formula, space group, system, theory, remark, result, measured
h-BN, P63/mmc, -3% biaxial strain in the (0001) plane, LDA, -, atomic volume 8.2 A^3/atom, unstrained BN (P63/mmc): volume 9.04 Å³/atom (diffraction)
Li4SrP2, R-3m, -, LDA, -, atomic volume 16.8 A^3/atom, -
chalcopyrite CuGaSe2, I-42d, at 4 GPa, PBEsol, without LO-TO splitting, maximum zone-center phonon frequency (no LO-TO splitting) 270 cm^-1, "CuGaSe2 (chalcopyrite, I-42d) at ambient pressure: highest zone-centre phonon 273 cm⁻¹ (single crystal, E mode, Raman)"
monoclinic Ge2SSe, P21/c, -, rVV10, -, electron effective mass 0.33 m_e, -